Simulation summary

Al6 Rh1 Sr1 in P4/mmm, no. 123; WC; volume 20 A^3/atom
LiK2BiBr6 in R3; DFT-r2SCAN; elastic tensor component C13 11.57 GPa; elastic tensor component C33 18.28 GPa; elastic tensor component C44 4.99 GPa; ν_H 0.367; polycrystalline longitudinal sound velocity 2.457 km/s; polycrystalline transverse sound velocity 1.127 km/s
CsCaBN2 in I-4m2; DFT-r2SCAN; orientationally averaged effective hole mass (harmonic average) 1.599 m_e
ordered Cd0.5Hg0.25Zn0.25S in R3m, no. 160, +1% uniaxial strain along [1-100]; DFT-HSE06 (remark: without LO-TO splitting); top zone-centre optical mode 322 cm^-1
Ba3 Ni1 O4 in R-3c, no. 167, -1.2% uniaxial strain along [11-20]; DFT-HSE06; calculated VBM–CBM gap 3.5 eV
Sc2PBi in P63/mmc, at 1 GPa; vdW-DF3-opt1; volume 22 A^3/atom
RuPb2 in I4/mcm; DFT-HSE06; volume 21 A^3/atom
Mn1 Os2 Sc2 Sn1 in P-3m1, no. 164; DFT-PBEsol; elastic tensor component C13 98.76 GPa; elastic tensor component C33 272.2 GPa; elastic tensor component C44 71.97 GPa; maximum spin magnetic moment on a single atom 3.101 μB; ν_H 0.295; polycrystalline longitudinal sound velocity 4.906 km/s
L12 NbRu3 in Pm-3m, no. 221; HISS; calculated VBM–CBM gap 0.0 eV [experimental value: NbRu3 (phase not stated): band gap = 0 eV (a metal, no gap)]
rhombohedral Bi2Se3 in R-3m, +2.4% uniaxial strain along [11-20], other dimensions held; GFN1-xTB (tight binding); lowest Γ-point phonon frequency excluding acoustic modes (imaginary reported as negative) 25.15 cm^-1
C2 In1 Mo4 Zn1 in P-6m2, no. 187; DFT-PBEsol; volume 14 A^3/atom
Ag2ZnPbS4 in I-4, -0.5% biaxial strain in the (001) plane; PET-OMat-S (machine-learned potential); lowest Γ-point phonon frequency excluding acoustic modes (imaginary reported as negative) 32.43 cm^-1
Ac1 H6 Rh1 in R-3m, no. 166, -2% biaxial strain in the (0001) plane; DFT-HSE06; calculated lowest direct bandgap 3.311 eV; strain energy 3.787 meV/atom; average of the two in-plane principal stresses (tension taken as positive) -3.099 GPa
TlAlMo2O8 (thallium aluminum molybdate) in P-3m1, no. 164, on the lattice of CsAlMo2O8; LC-ωPBE; calculated VBM–CBM gap 11.2 eV
K1 Na3 S4 Ti1 in P-43m, no. 215; DFT-PBEsol; elastic tensor component C44 1.17 GPa; ν_H 0.388
Hf3TiS8 in C2/m; DFT-r2SCAN (remark: without LO-TO splitting); top zone-centre optical mode 412 cm^-1
tetragonal strontium hafnium oxide, -0.75% biaxial strain in the (110) plane; DFT-PBEsol; ε(0) 40 [experimental value: unstrained SrHfO3 (orthorhombic perovskite, Pnma): static permittivity = 26.2 (300 K, parallel-plate capacitance)]
Ir2 La1 P2 Sr1 in P-3m1, no. 164; DFT-HSE06; calculated VBM–CBM gap 0.0 eV
Ba2MgIn3 in Cm, +1.5% biaxial strain in the (001) plane, other dimensions held; DFT-PBEsol; lowest Γ-point phonon frequency excluding acoustic modes (imaginary reported as negative) 56.36 cm^-1
Ba2 Cd1 H6 in P-3m1, no. 164; WC; calculated VBM–CBM gap 1.2 eV
Ba2SrSiCl2 in Immm; HLE17; calculated lowest direct bandgap 0.417 eV
orthorhombic platinum monosilicide in Pnma, no. 62, -1% uniaxial strain along [001]; DFT-r2SCAN; lowest Γ-point phonon frequency excluding acoustic modes (imaginary reported as negative) -31.66 cm^-1
H6 Hg1 Ru1 Sr1 in R3m, no. 160; AM05; bulk modulus K 39 GPa
Mg2 Zn1 Zr2 in I4/mmm, no. 139; DFT-r2SCAN; phonon-induced electrical resistivity parallel to the basal plane at 300 K 33.45 uOhm cm; phonon-limited resistivity along the c axis at 300 K 134.7 uOhm cm; electron-phonon coupling constant λ 0.562; electronic mean free path at T = 300 K 4.537 nm